Computed values

1. D022 TaGa3: PBEsol room-temperature resistivity 27.6 μΩ-cm
2. Nb2AlC MAX phase (space group P6_3/mmc, #194), -4.5% biaxial strain in the (10-10) plane: PBEsol room-temperature resistivity 13.9 μΩ-cm; vs measured: unstrained Nb2AlC (211 MAX phase, P63/mmc): resistivity 39 μΩ cm (300 K)
3. W2Nb (space group I4/mmm): PBEsol room-temperature resistivity 3.4 μΩ-cm
4. B1 NbC, -1.6% biaxial strain in the (001) plane: PBEsol room-temperature resistivity 16.0 μΩ-cm; vs measured: unstrained NbC (Fm-3m): resistivity 20 μΩ cm
5. rock-salt TaC, -1.6% biaxial strain in the (001) plane: PBEsol room-temperature resistivity 13.3 μΩ-cm; vs measured: unstrained TaC (fcc, Fm-3m): resistivity 30 μΩ cm (pyrolytic deposit)
6. NiAs-type PtSb (space group P63/mmc): r2SCAN room-temperature resistivity 18.4 μΩ-cm
7. B1 ScS: PBEsol (remark: doubtful) room-temperature resistivity 27.8 μΩ-cm; vs measured: resistivity 20 μΩ cm (300 K)
8. zirconium titanium nitride (ZrTiN2) (space group P-6m2, #187): PBEsol room-temperature resistivity 15.8 μΩ-cm
9. hcp Cd, +1.5% shear strain between [0001] and [11-20]: PBEsol room-temperature resistivity 8.1 μΩ-cm; vs measured: unstrained Cd (P63/mmc): resistivity 7.27 μΩ cm (295 K, handbook value)
10. Ag-Al compound AgAl (space group P6_3/mmc, #194): r2SCAN room-temperature resistivity 9.7 μΩ-cm
11. rutile RuO2: PBEsol room-temperature resistivity 39.6 μΩ-cm; vs measured: resistivity 35.2 μΩ cm (rutile, 300 K)
12. NiAs-type SnCu, +2.4% biaxial strain in the (0001) plane: PBEsol room-temperature resistivity 6.4 μΩ-cm
13. CaF2-type CoSi2, +2% uniaxial strain along [110], other dimensions held: PBEsol room-temperature resistivity 9.9 μΩ-cm; vs measured: unstrained CoSi2 (fluorite, Fm-3m): resistivity 15 μΩ cm (298 K, approximate)
14. tantalum vanadium nitride (Ta2VN3) (space group P-62m, #189): r2SCAN room-temperature resistivity 21.0 μΩ-cm
15. HfZrGeSi (space group P4/mmm, #123): r2SCAN room-temperature resistivity 33.1 μΩ-cm
16. L10 NiCu (space group P4/mmm): r2SCAN room-temperature resistivity 4.0 μΩ-cm
17. Heusler TiRu2Al: r2SCAN room-temperature resistivity 23.7 μΩ-cm
18. W: PBEsol room-temperature resistivity 5.2 μΩ-cm; vs measured: resistivity 5.5 μΩ cm (bulk value)
19. fluorite-type AuIn2, +0.8% biaxial strain in the (001) plane: PBEsol room-temperature resistivity 7.9 μΩ-cm; vs measured: unstrained AuIn2 (Fm-3m): resistivity 6.3 μΩ cm (273 K)
20. Li (space group Im-3m), started as bcc: r2SCAN room-temperature resistivity 9.9 μΩ-cm; vs measured: resistivity 8.55 μΩ cm (DC)
21. vanadium boride (VB) (space group Cmcm, #63), on the lattice of NiB: PBEsol room-temperature resistivity 8.3 μΩ-cm; vs measured: unstrained VB (CrB type, Cmcm): resistivity 35 μΩ cm
22. Ru-Ir compound RuIr (space group P4/mmm, #123): PBEsol room-temperature resistivity 6.0 μΩ-cm
23. scandium selenide (ScSe) (space group P6_3/mmc, #194): r2SCAN room-temperature resistivity 35.4 μΩ-cm
24. body-centered cubic Ba: PBEsol room-temperature resistivity 30.5 μΩ-cm; vs measured: resistivity 36 μΩ cm (bcc, 273 K)
25. InBNSb (space group R3m, #160): PBEsol (remark: doubtful) room-temperature resistivity 40.5 μΩ-cm
26. hexagonal close-packed Re: PBEsol room-temperature resistivity 12.5 μΩ-cm; vs measured: resistivity 19.3 μΩ cm (hcp, 293 K)
27. L12 Ag3In: PBEsol room-temperature resistivity 5.1 μΩ-cm
28. Zn-In compound ZnIn2 (space group Fm-3m, #225): r2SCAN room-temperature resistivity 8.5 μΩ-cm
29. titanium tungsten nitride (TiWN) (space group P3m1, #156), on the lattice of TiWC: r2SCAN room-temperature resistivity 21.1 μΩ-cm
30. HfTaC2 (space group P-3m1): PBEsol room-temperature resistivity 33.1 μΩ-cm
31. rock-salt InTe, -3% biaxial strain in the (111) plane, other dimensions held: r2SCAN room-temperature resistivity 16.7 μΩ-cm
32. B2 MgAg (space group Pm-3m, #221), at 10 GPa: r2SCAN room-temperature resistivity 2.8 μΩ-cm; vs measured: MgAg (Pm-3m) at ambient pressure: resistivity 4.873 μΩ cm